## TiHg$_4$ in Im$\bar{3}$m
DFT-PBEsol results
largest atom-resolved magnetic moment: 1.28 Bohr magnetons
saturation magnetization: 0.18 T
magnitude of the spin polarisation of the Fermi-level density of states: 54 %
E(lowest non-FM order) − E(FM): 82 meV per magnetic atom

## Rh2FeIn in Fm-3m
DFT-r2SCAN results
largest atom-resolved magnetic moment: 3.49 Bohr magnetons
saturation magnetization: 0.88 T
magnitude of the spin polarisation of the Fermi-level density of states: 62 %
E(lowest non-FM order) − E(FM): 37 meV per magnetic atom

## VNi2P2 in R-3m
DFT-r2SCAN results
largest atom-resolved magnetic moment: 1.44 Bohr magnetons
saturation magnetization: 0.27 T
magnitude of the spin polarisation of the Fermi-level density of states: 49 %
E(lowest non-FM order) − E(FM): 10 meV per magnetic atom

## TcBe3 in P63/mmc
DFT-r2SCAN results
largest atom-resolved magnetic moment: 0.30 Bohr magnetons
saturation magnetization: 0.12 T
magnitude of the spin polarisation of the Fermi-level density of states: 12 %
E(lowest non-FM order) − E(FM): 6 meV per magnetic atom

## In$_2$NbO$_5$ in Pnma
DFT-r2SCAN results
remark: the magnetic order is undecided
largest atom-resolved magnetic moment: 0.24 Bohr magnetons
saturation magnetization: 0.07 T
magnitude of the spin polarisation of the Fermi-level density of states: 49 %
E(lowest non-FM order) − E(FM): 0.0 meV per magnetic atom

## Cs$_2$WCl$_6$ in I4/mmm
r2SCAN+rVV10 results
largest atom-resolved magnetic moment: 1.17 Bohr magnetons
saturation magnetization: 0.00 T

## Y$_3$NiC$_4$ in Immm
DFT-r2SCAN results
largest atom-resolved magnetic moment: 0.56 Bohr magnetons
saturation magnetization: 0.07 T
magnitude of the spin polarisation of the Fermi-level density of states: 18 %
E(lowest non-FM order) − E(FM): 2 meV per magnetic atom

## MnS in P6$_3$/mmc
DFT-r2SCAN results
largest atom-resolved magnetic moment: 4.24 Bohr magnetons
saturation magnetization: 0.00 T
E(lowest non-FM order) − E(FM): -221 meV per magnetic atom
lab value: MnS (Fm-3m): ordered moment = 4.54 μB (powder, for Mn, 4.2 K, neutron diffraction)